crystal	space group	case	theory	remark	result	expt.
BaIrSiO₆	P312	+2% strain applied along the [112̄0] axis	HSE03	-	net magnetic moment μ 0.33 Bohr magnetons per atom	-
Al5PSb4	I-4	-	PET-OMat-S+D3(BJ) (machine-learned potential)	without LO-TO splitting	ω_max(Γ) 403 cm^-1	-
CaPd₂Al	Pmmn	-	HSE06	doubtful	near-Fermi-level density of states (DOS, window half-width ≈ 0.2 eV) 0.340 states/eV per atom	-
Sr₂AlO₃H	I4mm	-3% equibiaxial strain in (110)	r2SCAN	doubtful: two programs disagree under PBEsol	strain energy per atom 19.69 meV atom⁻¹	-
Cd₂HgS₂Te	Imm2	-	r2SCAN	without LO-TO splitting	ω_max(Γ) 271 cm^-1	-
NiYSe	Amm2	-	HSE06	-	theoretical band gap 0.00 eV	-
SrPdCl₆	R3̄	-	GLLB-SC	-	electron effective mass 2.73 m_0	-
Y₄AsBiSb₂	Cmmm	-	r2SCAN	-	average nearest-neighbor distance around Bi (CN = 6) 3.163 Å	-
BeCd₂Te₃	P3m1	-	HISS+SOC	-	theoretical smallest direct gap 1.957 eV	-
ordered Ba₀.₅Sr₀.₅Mg	P4/mmm	-	HSE06	-	near-Fermi-level density of states (DOS, window half-width ≈ 0.4 eV) 0.823 states/eV per atom; VRH shear modulus G 12.47 GPa; Young's modulus (Voigt–Reuss–Hill average) 30.28 GPa; highest zone-center phonon frequency of the computed cell 162.4 cm^-1; mixing energy relative to BaMg and SrMg in the Pmma structure 10.77 meV atom⁻¹; polycrystalline Poisson's ratio ν (Hill average) 0.214	-
Ti₂AlN	P6₃/mmc	-2% strain applied along the [11̄00] axis	HSE06	-	lowest q = 0 optical phonon frequency ν_opt (minus sign if imaginary) 110.0 cm^-1	-
MgSe₂	C2/m	-	LDA	doubtful: it includes the strain energy of another functional's geometry	E − E(Pnnm) 70.35 meV atom⁻¹	-
AlScO₃	P2₁/m	-	PET-OMat-S (machine-learned potential)	-	B0 123 GPa	AlScO3 (orthorhombic perovskite, Pnma): bulk modulus = 232 GPa (298 K)
Ni₄ZnAs₃	P6̄m2	-	PET-OMat-S (machine-learned potential)	-	lowest q = 0 optical phonon frequency ν_opt (minus sign if imaginary) 78.09 cm^-1	-
Cd₆SeTe₅	P4̄m2	-	PET-OMat-S (machine-learned potential)	-	lowest q = 0 optical phonon frequency ν_opt (minus sign if imaginary) 26.57 cm^-1	-
MgTi₂Sn	P4/mmm	-	LDA	-	atomic volume 17.5 Å^3/atom	-
Pt₂Al	Fm3̄m	in the unit cell of Au₂Al	rSCAN	-	theoretical band gap 0.00 eV	-
Ba₂Bi₃	Immm	+2% equibiaxial strain in (001)	MACE-MPA-0 (machine-learned potential)	without LO-TO splitting	ω_max(Γ) 91 cm^-1	-
GaB₄As₃PSb	P1	-0.8% strain applied along the [100] axis	B1WC	-	theoretical band gap 1.66 eV	-
CaAu3B	P-6m2	-	r2SCAN+SOC	-	atomic volume 17.7 Å^3/atom	-
Ag₂RhO₂F	P3̄m1	-	LDA	doubtful: it includes the strain energy of another functional's geometry	formation energy per atom -0.76 eV/atom	-
bismuth niobate	Cmc2₁	+1.5% strain applied along the [010] axis	r2SCAN	without LO-TO splitting	ω_max(Γ) 879 cm^-1	unstrained BiNbO4 (Pnna): highest zone-centre phonon = 894 cm⁻¹ (powder, Raman scattering at room temperature)
AlGa2P3Ge3S3	P31m	-	HSE06+D3(BJ)	-	direction-averaged hole mass mh (harmonic mean) 0.330 m_0; VRH shear modulus G 29.20 GPa; Young's modulus (Voigt–Reuss–Hill average) 71.37 GPa; highest zone-center phonon frequency of the computed cell 448.3 cm^-1; mixing energy relative to AlPGeS and GaPGeS in the P3m1 structure -2.037 meV atom⁻¹; polycrystalline Poisson's ratio ν (Hill average) 0.222	-
Au₂SiTe₃	Cmc2₁	-	r2SCAN+rVV10	-	theoretical smallest direct gap 1.130 eV	-